DFT results

When hexagonal LiNbO2 (lithium niobite) (No. 194) is calculated with r2SCAN meta-GGA (remark: doubtful: two programs disagree under PBEsol), the κph ∥ c at 300 K is 6.074 W m⁻¹ K⁻¹.
When InGaAl3Sb5 (R3m) is calculated with r2SCAN meta-GGA (remark: doubtful), the κph ∥ c at 300 K is 11.53 W m⁻¹ K⁻¹.
We ran DFT (PBEsol) on rhombohedral ordered Mg0.5Zn0.5S (No. 160) (remark: doubtful) and found that its κph ∥ c at 300 K is 12.83 W m⁻¹ K⁻¹.
When AlBN2 (R3m) (at 15 GPa) is calculated with DFT (PBEsol) (remark: doubtful), the κph ∥ c at 300 K is 59.93 W m⁻¹ K⁻¹.
We ran DFT (PBEsol) on rhombohedral CdSnO3 (cadmium metastannate) (No. 161) (remark: doubtful: two programs disagree under PBEsol) and found that its κph ∥ c at 300 K is 6.809 W m⁻¹ K⁻¹ and its isotropic average of the lattice thermal conductivity tensor at 300 K in the absence of isotopic disorder is 7.164 W m⁻¹ K⁻¹.
We ran PET-MAD-S 1.6 (machine-learned potential) on Al3B2Sb5 (R3m) (remark: doubtful: the k-mesh, or the interpolation on it, may be too coarse) and found that its κph ∥ c at 300 K is 21.16 W m⁻¹ K⁻¹.
When WSe2 (P63mc) is calculated with rVV10 (remark: doubtful: the k-mesh, or the interpolation on it, may be too coarse), the κph ∥ c at 300 K is 1.220 W m⁻¹ K⁻¹. As measured, WSe2 (phase not stated) has a thermal conductivity of 0.05 W/(m K) (along c, record low value, not typical of bulk crystal).
We ran DFT (PBEsol) on tetragonal AlB2N2P (No. 119) (+3% [110] uniaxial strain) (remark: doubtful) and found that its κph ∥ c at 300 K is 28.06 W m⁻¹ K⁻¹.
We ran r2SCAN meta-GGA on rhombohedral Al4As4BiIn (No. 160) (remark: doubtful) and found that its κph ∥ c at 300 K is 9.632 W m⁻¹ K⁻¹.
When ZnSiN2 (R-3m) (+0.8% uniaxial strain along [0001]) is calculated with DFT (PBEsol) (remark: doubtful), the κph ∥ c at 300 K is 4.704 W m⁻¹ K⁻¹.
When rhombohedral GePbSi8 (No. 160) is calculated with DFT (PBEsol) (remark: doubtful; metallic, and in good metals electrons carry most of the heat; the lattice part leaves out scattering by electrons, so may be too high), the κph ∥ c at 300 K is 1.609 W m⁻¹ K⁻¹.
When trigonal Al2AsBi2Ga (No. 156) is calculated with DFT (PBEsol) (remark: doubtful), the κph ∥ c at 300 K is 3.316 W m⁻¹ K⁻¹.
We ran r2SCAN meta-GGA on MgCaSe2 (R3m) (remark: doubtful) and found that its κph ∥ c at 300 K is 3.998 W m⁻¹ K⁻¹.
When chalcopyrite CuInSe2 (I-42d) is calculated with DFT (PBEsol) (remark: doubtful), the κph ∥ c at 300 K is 7.507 W m⁻¹ K⁻¹. As measured, it has a thermal conductivity of 3.7 W/(m K) (298 K).
When rhombohedral Hg4Mg3S5Se2 (No. 160) is calculated with DFT (PBEsol) (remark: doubtful), the κph ∥ c at 300 K is 0.977 W m⁻¹ K⁻¹.
We ran r2SCAN+D3(BJ) on 1T-tin disulfide (at 4.5 gigapascals) (remark: doubtful: two programs disagree under rev-vdW-DF2) and found that its κph ∥ c at 300 K is 5.762 W m⁻¹ K⁻¹. When SnS2 (P-3m1) is measured, the thermal conductivity is 3.45 W/(m K) (nanostructure, 16 nm, in the basal plane, 295 K, microfabricated thermoelectric measurement platform).
We ran DFT (PBEsol) on AlB2N3 (P3m1) (remark: doubtful: two programs disagree under PBEsol) and found that its κph ∥ c at 300 K is 92.05 W m⁻¹ K⁻¹.
We ran DFT (PBEsol) on tetragonal BInN2 (No. 115) (remark: doubtful) and found that its κph ∥ c at 300 K is 31.46 W m⁻¹ K⁻¹.
When CdI2-type hafnium disulfide ([1-100]–[11-20] shear strain: +1.5%) is calculated with rVV10 (remark: doubtful), the κph ∥ c at 300 K is 3.156 W m⁻¹ K⁻¹.
When trigonal LiSe2Y (No. 164) is calculated with DFT (PBEsol) (remark: doubtful), the κph ∥ c at 300 K is 1.467 W m⁻¹ K⁻¹ and the isotropic average of the lattice thermal conductivity tensor at 300 K in the absence of isotopic disorder is 2.831 W m⁻¹ K⁻¹.
We ran DFT (PBEsol) on trigonal AlGa4InSb6 (No. 156) (remark: doubtful) and found that its κph ∥ c at 300 K is 7.549 W m⁻¹ K⁻¹.
When rhombohedral Bi2Te3 (R-3m) is calculated with rVV10 (remark: doubtful), the κph ∥ c at 300 K is 0.831 W m⁻¹ K⁻¹. As measured, it has a thermal conductivity of 1.01 W/(m K) (single crystal, along c, lattice part).
We ran r2SCAN meta-GGA on rhombohedral As2PbZn (No. 160) (remark: doubtful; metallic, and in good metals electrons carry most of the heat; the lattice part leaves out scattering by electrons, so may be too high) and found that its κph ∥ c at 300 K is 7.310 W m⁻¹ K⁻¹.
We ran DFT (PBEsol) on trigonal Hg3S2Se (No. 157) (remark: doubtful) and found that its κph ∥ c at 300 K is 0.969 W m⁻¹ K⁻¹.
When MgAl2SnO6 (P-3m1) is calculated with r2SCAN+D3(BJ) (remark: doubtful), the κph ∥ c at 300 K is 2.854 W m⁻¹ K⁻¹.
We ran DFT (PBEsol) on rhombohedral NaInO2 (sodium indate) (No. 160) (remark: doubtful: two programs disagree under PBEsol) and found that its κph ∥ c at 300 K is 4.971 W m⁻¹ K⁻¹.
When AgAlO2 (P63/mmc) is calculated with r2SCAN meta-GGA (remark: doubtful: two programs disagree under PBEsol), the κph ∥ c at 300 K is 36.55 W m⁻¹ K⁻¹.
When tetragonal PTO (No. 99) ((110) in-plane biaxial strain of +2%) is calculated with r2SCAN meta-GGA (remark: doubtful: two programs disagree under PBEsol), the κph ∥ c at 300 K is 3.333 W m⁻¹ K⁻¹. When unstrained PbTiO3 (P4mm) is measured, the thermal conductivity is 2 W/(m K) (single crystal).
We ran DFT (PBEsol) on CuGa2AsS2 (I-4m2) (remark: doubtful) and found that its κph ∥ c at 300 K is 9.556 W m⁻¹ K⁻¹.
We ran r2SCAN+rVV10 on rhombohedral ISi2 (No. 166) (remark: doubtful: two programs disagree under rev-vdW-DF2) and found that its κph ∥ c at 300 K is 1.255 W m⁻¹ K⁻¹.
When tetragonal Ge2Si (No. 119) is calculated with r2SCAN meta-GGA (remark: doubtful: two programs disagree under PBEsol), the κph ∥ c at 300 K is 47.53 W m⁻¹ K⁻¹.
We ran rVV10 on hexagonal molybdenum ditelluride (remark: doubtful) and found that its κph ∥ c at 300 K is 2.312 W m⁻¹ K⁻¹. In the lab, it shows a thermal conductivity of 2.5 W/(m K) (single crystal, along c, 300 K, TDTR).